DFT results

Task: estimate the GGA-PBEsol result for Ti2PtSiGe (space group Pmc21, #26).
Answer: volume 15.0 Å³ per atom

Q: What does optPBE-vdW give for Sn_Ta in TaSi2 (space group P3212, #153) (1 in 9)?
A: The density of states within about 0.4 eV of the Fermi level is 0.322 states/eV per atom.

Q: What does EAM (force field) give for the FeCu8(001) surface (space group I4/mmm, #139) (3.5 Å film) (remark: not the ground state)?
A: The surface energy is 1.60 J/m².

Task: estimate the GGA-PBEsol result for neutral V_As (site 1 of 4) in Ga3PAs2 (space group Pm, #6) (24-atom cell, from the pure elements).
Answer: formation energy 2.94 eV

Task: estimate the r2SCAN+D3(BJ) result for TeSe2 (space group C2/m, #12).
Answer: volume 28.2 Å³ per atom

Task: estimate the r²SCAN result for Ta_Sc in Sc2Pd4ZnIn (space group R-3m, #166) (1 in 8).
Answer: density of states within about 0.4 eV of the Fermi level 0.517 states/eV per atom

Task: estimate the r²SCAN result for Li_Ti (3-fold site) in TiO (space group P-62m, #189) (1 in 18).
Answer: lattice constant a 4.980 Å, lattice constant c 2.854 Å, mean distance from the doped site to its 3 nearest neighbours 1.935 Å and change in volume per atom -0.405 %

Task: estimate the HSE12s result for Y3Au4Ga2 (space group C2/m, #12).
Answer: density of states within about 0.2 eV of the Fermi level 0.421 states/eV per atom

Task: estimate the rVV10 result for a neutral Li interstitial in CsLaIn2Br6 (space group R3) (40-atom cell, from the pure elements) (remark: doubtful: it includes the strain energy of another functional's geometry).
Answer: formation energy -0.19 eV

Q: What does HSE give for the (11-20) surface of BaZn2Sb2 (space group P-3m1) (4.5 Å film)?
A: The calculated band gap is 1.64 eV.

Q: What does r²SCAN give for a neutral Au vacancy in CsK3Au2Sb2 (space group Pm) (32-atom cell)?
A: The mean outward shift of the defect site's first shell of neighbours is -0.037 Å and the largest shift of a host atom is 0.155 Å.

Q: What does rMS-RPBEl give for Cu_Au in Ca2AuAg (space group Fm-3m, #225) (1 in 8) (remark: doubtful: it includes the strain energy of another functional's geometry)?
A: The substitution energy is 1.59 eV.

Q: What does HSE12 give for Sn_In (site 2 of 3) in LaCu6In6 (space group C2/m, #12) (1 in 12)?
A: The density of states within about 0.4 eV of the Fermi level is 0.218 states/eV per atom.

Q: What does r²SCAN give for Heusler TiCu2Al?
A: The density of states within about 0.4 eV of the Fermi level is 0.401 states/eV per atom.

Task: estimate the MACE-MPA-0 (machine-learned potential) result for neutral Zr_Rh in ZrRhPdAl (space group I-4m2, #119) (32-atom cell, from the pure elements).
Answer: formation energy 2.26 eV

Task: estimate the GGA-PBEsol result for a (101) film of Nb4CrSi3 (about 9 Å thick, with Hf for the outermost Nb).
Answer: mean distance to the nearest neighbour 2.496 Å, height between the outermost atoms 7.947 Å and distance from a replaced site to the nearest atom of the rest of the film 2.638 Å

Q: What does r²SCAN give for the Cd3ZnSTe3(11-20) surface (space group R3m, #160) (8.8 Å film)?
A: The ionization potential is 5.67 eV.

Q: What does GGA-PBEsol give for the CaMn2Sb2(11-20) surface (space group P-3m1, #164) (6.3 Å film) (remark: not the ground state)?
A: The work function is 3.86 eV.

Q: What does r²SCAN give for the Na5InS4(001) surface (space group P21/m, #11) (15.6 Å film)?
A: The calculated smallest direct gap is 2.748 eV.

Q: What does r2SCAN+D3(BJ)-ATM give for As_S (site 6 of 8) in TiSn3S8 (space group P3m1, #156) (1 in 24) (remark: doubtful: the moment doesn't fit the electron count, so bands are partly filled on this k-mesh)?
A: The net spin moment of the cell is 0.750 μB and the largest spin moment on one atom is 0.236 μB.

Q: What does r²SCAN give for the Al2NP(010) surface (space group Cm, #8) (6.9 Å film)?
A: The surface energy is 1.03 J/m².

Q: What does GGA-PBEsol give for KOsF6 (space group R-3, #148)?
A: The calculated band gap is 1.18 eV.

Task: estimate the r2SCAN+SOC result for the La3V2N6(101) surface (space group I4/mmm, #139) (11.4 Å film).
Answer: work function 2.98 eV

When ScCl3 (R-3) is measured, the formation enthalpy is -944.8 kJ/mol (298.15 K).
Q: What does DFT-LDA give for ScCl3 (space group R-3, #148) (remark: doubtful: it includes the strain energy of another functional's geometry)?
A: The formation energy is -2.36 eV per atom.